Benchmark for KCo(C2H8N2)(CO3)2·H2O (P2/c)

Volume: lab: 9.81 Å³/atom (173 K, diffraction) | calculated: r2SCAN+U+rVV10 9.53 Å³/atom